First-principles data

- TbCrSe3 (Pnma): DFT-r2SCAN volume per atom 21.6 Å³ per atom
- Mg1 O4 W1 (C2/m): r²SCAN+rVV10 volume per atom 13.3 Å³ per atom [experiment: Mg1 O4 W1 (P2/c): volume = 11.00 Å³/atom (diffraction)]
- Lu1 Sb2 Y1 (R-3m): r²SCAN+rVV10 volume per atom 28.6 Å³ per atom
- F7 K1 Lu2 (Cmmm): r²SCAN+rVV10 volume per atom 15.8 Å³ per atom
- B2 Hf4 N3 (P-3m1): DFT-r2SCAN volume per atom 11.1 Å³ per atom
- Mn1 Ni3 O4 (Cmmm): DFT-HSE06 volume per atom 9.5 Å³ per atom
- As1 F6 Sb1 (Pm): DFT-r2SCAN volume per atom 16.7 Å³ per atom
- As4 Fe1 Ga4 Se1 (Cm): r²SCAN+rVV10 volume per atom 22.5 Å³ per atom
- Nb2 O5 (Cmm2), no spin: r²SCAN+rVV10 volume per atom 13.9 Å³ per atom [experiment: Nb2 O5 (C2/c): volume = 11.91 Å³/atom (diffraction)]
- PbTiOF4 (C2): r²SCAN+rVV10 volume per atom 13.0 Å³ per atom
- Al1 C1 Mg2 (P-3m1): r²SCAN+rVV10 volume per atom 16.2 Å³ per atom
- Ge1 Li2 O4 Zn1 (Pmn2_1): r²SCAN+rVV10 volume per atom 10.6 Å³ per atom
- Cl1 P1 Si1 (Pmn2_1): r²SCAN+D4 volume per atom 22.9 Å³ per atom
- ZrFeSi (Pnma), no spin: DFT-r2SCAN volume per atom 14.7 Å³ per atom
- Ca1 Cd1 Sn1 (P-62m): DFT-r2SCAN volume per atom 26.5 Å³ per atom
- K1 O6 W2 (P4/mmm): DFT-r2SCAN volume per atom 12.8 Å³ per atom
- Cs12 O1 Sb6 Sn2 (P-3m1): r²SCAN+rVV10 volume per atom 43.0 Å³ per atom
- Er1 I1 S1 (R-3m): r²SCAN+rVV10 volume per atom 30.3 Å³ per atom
- LiReO4·H2O (P-1): DFT-r2SCAN volume per atom 12.0 Å³ per atom
- Li1 N1 O3 (R-3c): DFT-r2SCAN volume per atom 9.4 Å³ per atom
- Ca2 N3 V1 (P-1): r²SCAN+rVV10 volume per atom 13.9 Å³ per atom [experiment: Ca2 N3 V1 (C2/c): volume = 14.09 Å³/atom (293 K, diffraction)]
- F1 O2 Rb1 S1 (P2_1/m): r²SCAN+rVV10 volume per atom 18.4 Å³ per atom [experiment: volume = 19.16 Å³/atom (diffraction)]
- Al2 Mg1 S4 (I-4): DFT-r2SCAN volume per atom 22.1 Å³ per atom [experiment: Al2 Mg1 S4 (Pnma): volume = 19.10 Å³/atom (diffraction)]
- Ba3(BO3)2 (R-3c): r²SCAN+rVV10 volume per atom 15.7 Å³ per atom